| Formula | Space group | experiment | Theory | Remark | Static ε_r |
|---|---|---|---|---|---|
| cubic sodium iodide | Fm-3m | static permittivity 7.28 (298 K) | revPBE | - | 10 |
| 8H hexagonal perovskite Ta3Ba4LiO12 | - | Ta3Ba4LiO12 (8H): static permittivity 28 (polycrystal, 298 K) | r2SCAN meta-GGA | - | 37 |
| Ba5Nb4O15 | P-3m1 | static permittivity 39 (ceramic, at microwave frequency) | r2SCAN+D3 | - | 59 |
| potassium chloride | - | static permittivity 4.85 | revPBE+D3 | - | 5 |
| 1:2 ordered perovskite barium magnesium tantalate | - | static permittivity 25.2 (perovskite, ceramic, microwave frequency, reverse microemulsion route) | r2SCAN meta-GGA | - | 28 |
| CaNb2O6 | Pbcn | static permittivity 22.8 (298 K, component 11, at 5-500 kHz) | DFT (PBEsol) | - | 20 |
| Ba3NiTa2O9 | P-3m1 | static permittivity 23 (polycrystal, microwave permittivity) | DFT (PBEsol) | - | 27 |
| NaClO3 | P213 | static permittivity 5.28 | HSE06 hybrid DFT | - | 5 |
| rutile magnesium fluoride | P42/mnm | static permittivity 5.5 | DFT (PBEsol) | - | 5 |
| ZrSe3 | P21/m | - | BLYP | it relaxed far from the starting structure | 8 |
| scheelite-type strontium molybdate | - | static permittivity 9.49 (ceramic, microwave frequency) | HSE06 hybrid DFT | - | 10 |
| fergusonite LaNbO4 | C2/c | static permittivity 20 (ceramic, microwave frequency) | r2SCAN meta-GGA | with the DFT code's ε∞ | 24 |
| villiaumite (sodium fluoride) | - | static permittivity 5.1 (NaCl structure, single crystal, 298 K) | PBE+D3 | - | 5 |
| NaCl-type lithium bromide | - | static permittivity 13.2 (single crystal, 293 K, at 1 kHz) | DFT (PBEsol) | - | 13 |
| double perovskite NbInSr2O6 | P21/c | NbInSr2O6 (phase not stated): static permittivity 26 (ceramic, microwave frequency) | RPBE | - | 34 |
| seligmannite (CuPbAsS3) | - | static permittivity 40 (seligmannite, 295 K, at 2 GHz) | r2SCAN+D4 | - | 19 |
| tetragonal barium tungstate | - | static permittivity 8.2 (ceramic, microwave) | HSE06+D3 | - | 9 |
| tetragonal yttrium orthovanadate | I41/amd | static permittivity 11.03 (polycrystal, microwave TE01δ resonator) | DFT (PBEsol) | - | 12 |
| tetragonal lead(II) oxide | P4/nmm | static permittivity 25.9 (tetragonal, 298 K) | HSE06 hybrid DFT | - | 14 |
| monoclinic ZnBa2Si2O7 | C2/c | static permittivity 7.5 (ceramic, at microwave frequency) | r2SCAN+D3 | - | 9 |
| Bi2Mo3O12 | P21/c | static permittivity 19 (ceramic, at microwave frequency) | r2SCAN+D4 | - | 25 |
| kotoite (magnesium orthoborate) | - | static permittivity 7.2 (powder, microwave dielectric measurement) | r2SCAN+D4 | - | 7 |
| cadmoselite (cadmium selenide) | - | static permittivity 10 (labelled high frequency) | r2SCAN+D3 | - | 10 |
| green phase Gd211 | - | static permittivity 16 (at 11.05 GHz) | DFT-LDA | - | 24 |
| aluminum antimonide | - | static permittivity 11 (zincblende) | HSE06 hybrid DFT | - | 11 |
| paraelectric antimony sulfoiodide | Pnma | SbSI (phase not stated): static permittivity 2000 (273 K, at 100 kHz) | r2SCAN+D4 | - | 161 |
| sodium sulfate-V | - | static permittivity 7.9 (298 K) | revPBE | - | 7 |
| PbF2 | Fm-3m | static permittivity 29.3 (cubic, temperature doubtful, printed as about 20 K) | HSE06+D3 | - | 32 |
| livingstonite (HgSb4S8) | - | static permittivity 105 (livingstonite, along c, 295 K, at 10 GHz) | r2SCAN meta-GGA | - | 31 |
| CsCl-type cesium bromide | Pm-3m | static permittivity 6.6 (temperature doubtful, printed as about 20 K) | B3LYP | - | 10 |
| fluorite-type strontium fluoride | - | static permittivity 6.48 | RPBE | - | 9 |
| B1 silver bromide | - | static permittivity 13.1 (rock-salt, at 1 MHz) | DFT (PBEsol) | - | 14 |